r2SCAN meta-GGA run on AuScSn, thin film exposing the (10-10) face, about 8 Å thick (on the ordered crystal's own axes) finished: N(E) within ~0.2 eV of E_F = 0.588 states/eV per atom
SG4 run on SScZr in P4/nmm, tetragonal, (100) facet, 9.0 Å film finished: N(E) within ~0.2 eV of E_F = 0.929 states/eV per atom
optPBE-vdW run on BaLa2Zn3 in P4/mmm, tetragonal, (110) facet, 10.7 Å film (remark: doubtful) finished: N(E) within ~0.2 eV of E_F = 0.934 states/eV per atom
r2SCAN meta-GGA run on CaScSb in I4/mmm, (001) surface, 16.0 Å film finished: N(E) within ~0.2 eV of E_F = 1.096 states/eV per atom
DFT (PBEsol) run on CoNi4 in C2/m, (100) surface, 3.5 Å film finished: N(E) within ~0.2 eV of E_F = 1.705 states/eV per atom, spin polarization P close to the Fermi level = -79.93 %, highest spin moment of any atom = 1.866 Bohr magnetons
HSE06 hybrid DFT run on Ga5NiSc6 in Cmmm, orthorhombic, (010) facet, 6.9 Å film finished: N(E) within ~0.2 eV of E_F = 0.531 states/eV per atom
r2SCAN meta-GGA run on Co4Pd in R-3m, rhombohedral finished: N(E) within ~0.2 eV of E_F = 0.790 states/eV per atom, spin polarization P close to the Fermi level = -63.97 %, G_H = 92.63 GPa, Hill-averaged Young's modulus = 240.8 GPa, second-order elastic constant C11 = 357.0 GPa, second-order elastic constant C12 = 135.3 GPa
DFT (PBEsol) run on PbPdYb in P-62m, hexagonal, (10-10) facet, 6.8 Å film (remark: doubtful) finished: N(E) within ~0.2 eV of E_F = 3.454 states/eV per atom
r2SCAN meta-GGA run on AgMgSn2Sr in I-4m2, tetragonal, (100) facet, 6.9 Å film finished: N(E) within ~0.2 eV of E_F = 0.428 states/eV per atom
DFT-LDA run on MgRhIn2 in Cmcm, (001) surface, 8.4 Å film finished: N(E) within ~0.2 eV of E_F = 0.474 states/eV per atom
HSE06 hybrid DFT run on AuCu2 in I4_1/amd, tetragonal, (001) facet, 5.7 Å film finished: N(E) within ~0.2 eV of E_F = 0.273 states/eV per atom
HSE06 hybrid DFT run on Ni2Sb2Y, thin film exposing the (100) face, about 9 Å thick (on the ordered crystal's own axes), with Fe for the outermost Ni finished: N(E) within ~0.2 eV of E_F = 0.303 states/eV per atom, spin polarization P close to the Fermi level = 12.57 %, highest spin moment of any atom = 2.946 Bohr magnetons
DFT (PBEsol) run on Al4Rh3 in R-3m, rhombohedral, (0001) facet, 13.4 Å film finished: N(E) within ~0.2 eV of E_F = 0.473 states/eV per atom
HSE06 hybrid DFT run on PtAl2, (311) film, about 7 Å thick finished: N(E) within ~0.2 eV of E_F = 0.435 states/eV per atom
r2SCAN meta-GGA run on GePrRu in P4/nmm, tetragonal finished: N(E) within ~0.2 eV of E_F = 1.014 states/eV per atom, spin polarization P close to the Fermi level = 45.86 %, highest spin moment of any atom = 2.156 Bohr magnetons [experiment: ordered moment = 2.39 μB (for Pr, neutron diffraction)]
HSE06 hybrid DFT run on MoCo2, (001) film, about 8 Å thick ({0001} on the underlying hexagonal axes) finished: N(E) within ~0.2 eV of E_F = 0.452 states/eV per atom, spin polarization P close to the Fermi level = 3.70 %, highest spin moment of any atom = 1.998 Bohr magnetons